Calculated properties

| Formula | Space group | System | Theory | Remark | Result | experiment |
|---|---|---|---|---|---|---|
| Hf₃PAs | Cmcm | - | SevenNet-l3i5 (machine-learned potential) | doubtful: it relaxed to a cell whose proportions differ from the given one's by over 8% | Voigt–Reuss–Hill shear modulus 39.82 GPa; E_VRH 107.3 GPa; polycrystalline Poisson's ratio ν (Hill average) 0.347; polycrystalline longitudinal sound velocity 3.966 km/s; transverse acoustic velocity v_T in polycrystalline form 1.921 km/s; Θ_D (elastic) 237.8 K | - |
| IrRh₆Cd | P4/mmm | - | r²SCAN | - | Voigt–Reuss–Hill shear modulus 126.8 GPa; E_VRH 324.7 GPa; single-crystal elastic constant C11 389.7 GPa; single-crystal elastic constant C12 183.8 GPa; single-crystal elastic constant C13 179.3 GPa; single-crystal elastic constant C33 357.6 GPa | - |
| Bi₂S₃ | R3̄c | - | PBEsol | - | Voigt–Reuss–Hill shear modulus 11.05 GPa; E_VRH 31.05 GPa; single-crystal elastic constant C11 67.20 GPa; single-crystal elastic constant C12 51.96 GPa; single-crystal elastic constant C13 47.30 GPa | Bi2S3 (Pnma): Young's modulus = 41.5 GPa |
| Ti₅Ni₄Pt | P4/mmm | - | PET-OMat-S (machine-learned potential) | - | Voigt–Reuss–Hill shear modulus 25.60 GPa; E_VRH 72.69 GPa; single-crystal elastic constant C11 153.4 GPa; single-crystal elastic constant C12 142.8 GPa; single-crystal elastic constant C13 151.4 GPa; single-crystal elastic constant C33 189.1 GPa | - |
| Ir₇Hg | Fm3̄m | on the lattice of Ir7In | SG4 | - | Voigt–Reuss–Hill shear modulus 172.1 GPa; E_VRH 444.5 GPa; single-crystal elastic constant C11 521.7 GPa; single-crystal elastic constant C12 271.6 GPa; single-crystal elastic constant C44 213.2 GPa; polycrystalline Poisson's ratio ν (Hill average) 0.291 | - |
| LiAgSnN2 | P-4m2 | - | PBEsol | - | Voigt–Reuss–Hill shear modulus 40.91 GPa; E_VRH 107.4 GPa; single-crystal elastic constant C11 187.4 GPa; single-crystal elastic constant C12 82.68 GPa; single-crystal elastic constant C13 56.12 GPa; single-crystal elastic constant C33 122.6 GPa | - |
| Fe₃Pt₈ | C2/m | - | SevenNet-l3i5 (machine-learned potential) | - | Voigt–Reuss–Hill shear modulus 51.20 GPa; E_VRH 142.2 GPa; polycrystalline Poisson's ratio ν (Hill average) 0.389; polycrystalline longitudinal sound velocity 3.965 km/s; transverse acoustic velocity v_T in polycrystalline form 1.691 km/s; Θ_D (elastic) 233.0 K | - |
| BaSrAgBi | F4̄3m | - | PBEsol | - | Voigt–Reuss–Hill shear modulus 19.29 GPa; E_VRH 48.55 GPa; single-crystal elastic constant C11 62.39 GPa; single-crystal elastic constant C12 19.01 GPa; single-crystal elastic constant C44 17.84 GPa; polycrystalline Poisson's ratio ν (Hill average) 0.258 | - |
| HfTaWN₃ | P3m1 | - | PET-OMAD-S (machine-learned potential) | - | Voigt–Reuss–Hill shear modulus 106.3 GPa; E_VRH 288.3 GPa; single-crystal elastic constant C11 466.8 GPa; single-crystal elastic constant C12 226.7 GPa; single-crystal elastic constant C13 304.7 GPa; single-crystal elastic constant C33 399.5 GPa | - |
| γ-InSe | R3m | - | rVV10 | - | Voigt–Reuss–Hill shear modulus 14.05 GPa; E_VRH 36.15 GPa; relative energy E_rel (reference: P63/mmc structure) -2.50 meV atom⁻¹; polycrystalline Poisson's ratio ν (Hill average) 0.287 | - |
| Ba₂SnBi₅ | I4mm | - | PET-OMat-S (machine-learned potential) | - | Voigt–Reuss–Hill shear modulus 4.47 GPa; E_VRH 12.72 GPa; single-crystal elastic constant C11 41.17 GPa; single-crystal elastic constant C12 25.67 GPa; single-crystal elastic constant C13 23.63 GPa; single-crystal elastic constant C33 28.55 GPa | - |
| LaGdBiO₂ | P4/mmm | - | MACE-MPA-0 (machine-learned potential) | - | Voigt–Reuss–Hill shear modulus 26.22 GPa; E_VRH 68.46 GPa; single-crystal elastic constant C11 108.1 GPa; single-crystal elastic constant C12 62.26 GPa; single-crystal elastic constant C13 31.72 GPa; single-crystal elastic constant C33 78.37 GPa | - |
| Y₃AlN | Pm3̄m | - | PET-OMat-S (machine-learned potential) | - | Voigt–Reuss–Hill shear modulus 68.31 GPa; E_VRH 161.4 GPa; single-crystal elastic constant C11 180.1 GPa; single-crystal elastic constant C12 36.70 GPa; single-crystal elastic constant C44 66.14 GPa; polycrystalline Poisson's ratio ν (Hill average) 0.182 | - |
| ordered KRu₂As₁.₅P₀.₅ | Amm2 | - | SevenNet-l3i5 (machine-learned potential) | - | Voigt–Reuss–Hill shear modulus 21.21 GPa; E_VRH 53.60 GPa; polycrystalline Poisson's ratio ν (Hill average) 0.264; polycrystalline longitudinal sound velocity 3.421 km/s; transverse acoustic velocity v_T in polycrystalline form 1.937 km/s; Θ_D (elastic) 230.0 K | - |
| Mg2Sc6N | Fm-3m | - | PET-MAD-S 1.6 (machine-learned potential) | - | Voigt–Reuss–Hill shear modulus 34.39 GPa; E_VRH 88.15 GPa; single-crystal elastic constant C11 87.86 GPa; single-crystal elastic constant C12 56.90 GPa; single-crystal elastic constant C44 58.22 GPa; polycrystalline Poisson's ratio ν (Hill average) 0.281 | - |
| Rb6O2ClBr | Cmmm | - | PBEsol | - | Voigt–Reuss–Hill shear modulus 9.05 GPa; E_VRH 23.37 GPa; polycrystalline Poisson's ratio ν (Hill average) 0.291; polycrystalline longitudinal sound velocity 2.962 km/s; transverse acoustic velocity v_T in polycrystalline form 1.607 km/s | - |
| ordered Cd₀.₅Hg₀.₅SnSe₂ | P2/m | - | PET-OMat-S (machine-learned potential) | - | Voigt–Reuss–Hill shear modulus 14.14 GPa; E_VRH 38.84 GPa; polycrystalline Poisson's ratio ν (Hill average) 0.373; polycrystalline longitudinal sound velocity 3.173 km/s; transverse acoustic velocity v_T in polycrystalline form 1.429 km/s; Θ_D (elastic) 162.0 K | - |
| ReCo₂Si | Fm3̄m | - | r²SCAN | doubtful | Voigt–Reuss–Hill shear modulus 85.47 GPa; E_VRH 230.0 GPa; single-crystal elastic constant C11 312.6 GPa; single-crystal elastic constant C12 216.0 GPa; single-crystal elastic constant C44 125.2 GPa; polycrystalline Poisson's ratio ν (Hill average) 0.346 | - |
| MnNi₅In₄ | P4/mmm | - | PET-OMat-S (machine-learned potential) | - | Voigt–Reuss–Hill shear modulus 40.60 GPa; E_VRH 109.2 GPa; single-crystal elastic constant C11 143.0 GPa; single-crystal elastic constant C12 106.2 GPa; single-crystal elastic constant C13 102.5 GPa; single-crystal elastic constant C33 147.1 GPa | - |
| FeV₂InN | P4/mmm | - | PET-OMat-S (machine-learned potential) | - | Voigt–Reuss–Hill shear modulus 68.03 GPa; E_VRH 177.0 GPa; single-crystal elastic constant C11 296.0 GPa; single-crystal elastic constant C12 97.55 GPa; single-crystal elastic constant C13 87.08 GPa; single-crystal elastic constant C33 215.0 GPa | - |
| MnNi₂Ga₃ | P4/mmm | - | MACE-MPA-0 (machine-learned potential) | not the ground state | Voigt–Reuss–Hill shear modulus 33.26 GPa; E_VRH 91.53 GPa; single-crystal elastic constant C11 153.3 GPa; single-crystal elastic constant C12 102.4 GPa; single-crystal elastic constant C13 119.5 GPa; single-crystal elastic constant C33 124.2 GPa | - |
| HgCu₈ | I4/mmm | - | SevenNet-l3i5 (machine-learned potential) | - | Voigt–Reuss–Hill shear modulus 28.26 GPa; E_VRH 78.97 GPa; single-crystal elastic constant C11 166.8 GPa; single-crystal elastic constant C12 96.66 GPa; single-crystal elastic constant C13 118.9 GPa; single-crystal elastic constant C33 149.7 GPa | - |
| FeNiAl₂ | P4/mmm | - | EAM (force field) | - | Voigt–Reuss–Hill shear modulus 34.46 GPa; E_VRH 91.61 GPa; single-crystal elastic constant C11 110.0 GPa; single-crystal elastic constant C12 81.64 GPa; single-crystal elastic constant C13 80.96 GPa; single-crystal elastic constant C33 99.94 GPa | - |
| NaCl-type InAs | - | on the lattice of InP | PET-OMAD-S (machine-learned potential) | - | Voigt–Reuss–Hill shear modulus 30.59 GPa; E_VRH 84.04 GPa; single-crystal elastic constant C11 238.7 GPa; single-crystal elastic constant C12 47.19 GPa; single-crystal elastic constant C44 10.63 GPa; polycrystalline Poisson's ratio ν (Hill average) 0.374 | unstrained InAs (F-43m): Young's modulus = 74 GPa, Poisson's ratio = 0.282 (isotropic average of measured elastic constants); unstrained InAs (zincblende, F-43m): shear modulus = 31.4 GPa (isotropic polycrystal average) |